* C4H5N3O2 [P1], at 3 GPa: r2SCAN+D3(BJ) unit-cell edge length a 3.528 Å, unit cell dimension b 5.441 Å, unit-cell parameter c 6.113 Å, calculated density 1.853 g cm⁻³, avg. NN distance r_NN 1.169 Å, distance from nitrogen to the closest atom in its first coordination shell 1.231 Å; vs lab value: C4H5N3O2 (P1): a = 3.898, b = 5.723, c = 6.267 Å (single crystal, 104.8 K, single-crystal X-ray diffraction, on the paper's own axes)
* W2Fe3As [P63/mmc]: PBEsol+DMFT computed bandgap 0.00 eV
* AsCuNP [I2_12_12_1]: PET-OMat-S (machine-learned potential) E_f 0.13 eV/atom
* AsBa4Mg4O2P3 [Amm2], (010) in-plane biaxial strain of -4.5%: HSE06 unit-cell edge length a 5.874 Å, unit cell dimension b 6.185 Å, unit-cell parameter c 15.98 Å, calculated density 4.841 g cm⁻³, avg. NN distance r_NN 2.482 Å, distance from oxygen to the closest atom in its first coordination shell 2.132 Å
* Hf2NiSi2 [C2/m], -2.4% biaxial strain in the (001) plane: HSE12s computed bandgap 0.00 eV
* Ga2InS6Sc [Imm2]: PBEsol (remark: without LO-TO splitting) highest optical phonon frequency at Γ 427 1/cm
* Ge4Pt2Ta3Zr [P1], ordered P1 structure with 44% unlike-atom pairs: PBEsol V/N 16.5 Å^3/atom
* Al2GaSe3 [C2/m]: PET-OMAD-S+D3(BJ) (machine-learned potential) lowest zone-centre optic mode frequency (negative when imaginary) 52.93 1/cm
* LaAuCu2 [Cmcm]: PBEsol DOS within ~0.2 eV of E_F 0.532 states/eV per atom, relative energy vs. the Amm2 polymorph 6.70 meV per atom
* As2GdY [R-3m]: PET-OMat-S (machine-learned potential) lowest zone-centre optic mode frequency (negative when imaginary) 104.1 1/cm
* AuMg4PtRh2 [R-3m], +1% equibiaxial strain in (0001), other strain components zero: r2SCAN avg. NN distance r_NN 2.683 Å, distance from rhodium to the closest atom in its first coordination shell 2.682 Å, maximum first-shell bond length around rhodium 2.754 Å
* ordered GaSe0.5S0.5 [P2/m], uniaxial strain ε = -0.5% along [010]: AK13 computed direct band gap 2.289 eV
* Rh4Ir2In2BC [I4/mmm], on the lattice of Rh4Ni2In2BC: r2SCAN avg. NN distance r_NN 2.151 Å, mean bond length between the Ir site and its 2 nearest neighbours 1.939 Å
* O8Sr2W3 [C2/m], (010) in-plane biaxial strain of -3.6%: MS-PBEl DOS within ~0.4 eV of E_F 0.111 states/eV per atom
* LaLiSSrTe2 [Cmcm]: PET-OMAD-S (machine-learned potential) E_f -1.60 eV/atom
* BiCsHgNa [R3m]: HSE06 DOS within ~0.2 eV of E_F 0.797 states/eV per atom
* C4H4Cl2HgN2O [P21/c]: rVV10 computed bandgap 2.68 eV
* FeNbTa [Fmmm]: r2SCAN-L (remark: doubtful: it includes the strain energy of another functional's geometry) E_f -0.04 eV/atom
* CuNi2IO6 [R3]: PET-OMat-S (machine-learned potential) V/N 11.1 Å^3/atom
* Sn5SSe5Te4 [P3m1], +1% biaxial strain in the (0001) plane: HSE06+D3(BJ) computed bandgap 0.00 eV
* CTe2 [Pbcn]: rSCAN (remark: doubtful: it includes the strain energy of another functional's geometry) relative energy vs. the Pa-3 polymorph 5.73 meV per atom
* Eu3HgSTe3 [R3m]: PBEsol unit-cell edge length a 4.336 Å, unit-cell parameter c 43.20 Å, calculated density 7.586 g cm⁻³, avg. NN distance r_NN 3.042 Å, distance from mercury to the closest atom in its first coordination shell 3.056 Å, maximum first-shell bond length around mercury 3.073 Å
* AgTa [Pm-3m], cell parameters taken from TaRu: SCAN DOS within ~0.2 eV of E_F 0.477 states/eV per atom, avg. Fermi velocity v_F 3.679 10⁵ m/s
* BiO12Sb7 [P1]: optPBE-vdW (remark: doubtful: it includes the strain energy of another functional's geometry) E_f -1.44 eV/atom